Computed values

r²SCAN+U predicts that Zn<sub>3</sub>CoFe<sub>8</sub>O<sub>16</sub> (Cm) has a maximum magnetic moment on an individual atom of 4.00 μB, a μ<sub>0M</sub> of 0.00 T and a ferromagnetic stabilization energy relative to the lowest competing magnetic order of -76 meV per magnetic atom.

vdW-DF3-opt2 gives Sr<sub>4</sub>N<sub>2</sub>Cl<sub>5</sub> (Immm) a maximum magnetic moment on an individual atom of 0.16 μB, a μ<sub>0M</sub> of 0.00 T and a ferromagnetic stabilization energy relative to the lowest competing magnetic order of -12 meV per magnetic atom.

Experimentally, Fe0.4Ni0.6 (alloy, Fm-3m) has a saturation moment per atom of 1.5 μB (magnetisation). DFT-r2SCAN predicts that Fe<sub>2</sub>Ni<sub>3</sub> (C2/m) has a maximum magnetic moment on an individual atom of 3.03 μB, a μ<sub>0M</sub> of 1.67 T, an absolute spin polarisation at the Fermi level of 59 % and a ferromagnetic stabilization energy relative to the lowest competing magnetic order of 88 meV per magnetic atom.

r²SCAN+U gives Na<sub>2</sub>Ni<sub>3</sub>O<sub>5</sub> (P-1) (remark: the magnetic order is undecided) a maximum magnetic moment on an individual atom of 1.48 μB and a ferromagnetic stabilization energy relative to the lowest competing magnetic order of -1 meV per magnetic atom.